Calculated properties

orthorhombic Cl$_4$CsKPd (space group Pmmm, orthorhombic) (ε$_{biax}$ = +1.5% in the (001) plane) was studied in r2SCAN meta-GGA, where its cell length a equals 4.366 Å, its b-axis lattice constant equals 7.148 Å, its unit-cell parameter c equals 7.654 Å, its mass per unit volume equals 2.921 g/cm3, its average distance from each atom to its closest neighbor equals 2.637 Å and its shortest Pd–neighbor distance in the first coordination shell equals 2.323 Å.

Within r2SCAN+rVV10, monoclinic ordered Sn$_{0.25}$Ge$_{0.75}$Se$_{0.75}$Te$_{0.25}$ (space group Pm, monoclinic) is found to have a cell length a of 4.726 Å, a b-axis lattice constant of 3.948 Å, a unit-cell parameter c of 11.13 Å, a mass per unit volume of 5.608 g/cm3, an average distance from each atom to its closest neighbor of 2.618 Å and an interaxial angle β in the conventional cell of 90.52 degrees.

Within r2SCAN meta-GGA, tetragonal Ga$_2$InP$_3$ (space group I-4m2, tetragonal) (ε$_{biax}$ = -2.4% in the (001) plane) is found to have a cell length a of 3.855 Å, a unit-cell parameter c of 17.26 Å, a mass per unit volume of 4.495 g/cm3, an average distance from each atom to its closest neighbor of 2.380 Å, a shortest In–neighbor distance in the first coordination shell of 2.508 Å and a longest In bond length in the first coordination shell of 2.508 Å.

LaGa2Al2 (space group Fmmm) was studied in DFT (PBEsol), where its cell length a equals 5.975 Å, its b-axis lattice constant equals 5.979 Å, its unit-cell parameter c equals 11.11 Å, its mass per unit volume equals 5.564 g/cm3, its average distance from each atom to its closest neighbor equals 2.691 Å and its avg. distance from Ga to its 5 NNs equals 2.585 Å.

tetragonal AlCuPt$_2$ (space group I4/mmm, tetragonal) was studied in r2SCAN meta-GGA, where its cell length a equals 4.001 Å, its unit-cell parameter c equals 6.876 Å, its mass per unit volume equals 14.50 g/cm3 and its average distance from each atom to its closest neighbor equals 2.638 Å.

CoO$_2$Pd delafossite (ε$_{biax}$ = +2.4% in the (0001) plane) was studied in r2SCAN meta-GGA, where its cell length a equals 2.893 Å, its unit-cell parameter c equals 17.56 Å, its mass per unit volume equals 7.722 g/cm3, its average distance from each atom to its closest neighbor equals 1.933 Å, its shortest O–neighbor distance in the first coordination shell equals 1.913 Å and its longest O bond length in the first coordination shell equals 1.995 Å. Experimentally, unstrained CoO2Pd (3R delafossite, R-3m) has a = 2.83, c = 17.73 Å (300 K).

orthorhombic LuO$_3$ (space group Cmcm, orthorhombic) (ε$_{biax}$ = +2% in the (001) plane) was studied in r2SCAN meta-GGA, where its cell length a equals 3.935 Å, its b-axis lattice constant equals 13.24 Å, its unit-cell parameter c equals 3.541 Å, its mass per unit volume equals 8.028 g/cm3, its average distance from each atom to its closest neighbor equals 1.756 Å and its shortest Lu–neighbor distance in the first coordination shell equals 2.185 Å.

tetragonal CdS$_2$SeZn$_2$ (space group I-4m2, tetragonal) (at 1 gigapascals) was studied in r2SCAN meta-GGA, where its cell length a equals 3.954 Å, its unit-cell parameter c equals 17.01 Å, its mass per unit volume equals 4.825 g/cm3, its average distance from each atom to its closest neighbor equals 2.391 Å, its shortest Se–neighbor distance in the first coordination shell equals 2.434 Å and its longest Se bond length in the first coordination shell equals 2.434 Å.

Ti2Ag (space group I4/mmm) was studied in r2SCAN meta-GGA, where its cell length a equals 2.930 Å, its unit-cell parameter c equals 11.94 Å, its mass per unit volume equals 6.600 g/cm3 and its average distance from each atom to its closest neighbor equals 2.830 Å. Experimentally, it has a = 2.95 Å (MoSi2 type (C11b)).

Within HSE06 hybrid DFT, monoclinic Cd$_5$MgS$_4$Te$_2$ (space group Cm, monoclinic) is found to have a cell length a of 15.90 Å, a b-axis lattice constant of 4.305 Å, a unit-cell parameter c of 10.21 Å, a mass per unit volume of 4.780 g/cm3, an average distance from each atom to its closest neighbor of 2.587 Å and an interaxial angle β in the conventional cell of 105.3 degrees.

orthorhombic Ir$_5$Mo (space group Cmmm, orthorhombic) (at 8 gigapascals) was studied in r2SCAN meta-GGA, where its cell length a equals 3.833 Å, its b-axis lattice constant equals 11.45 Å, its unit-cell parameter c equals 3.846 Å, its mass per unit volume equals 20.79 g/cm3, its average distance from each atom to its closest neighbor equals 2.673 Å and its shortest Ir–neighbor distance in the first coordination shell equals 2.659 Å.

Within DFT (PBEsol), monoclinic CMo (space group P2$_1$/m, monoclinic) is found to have a cell length a of 3.008 Å, a b-axis lattice constant of 2.974 Å, a unit-cell parameter c of 5.067 Å, a mass per unit volume of 8.297 g/cm3, an average distance from each atom to its closest neighbor of 2.120 Å and an avg. distance from Mo to its 5 NNs of 2.125 Å. Experimentally, CMo (hexagonal close-packed) has a density of 8.88 g/cm³ (theoretical density).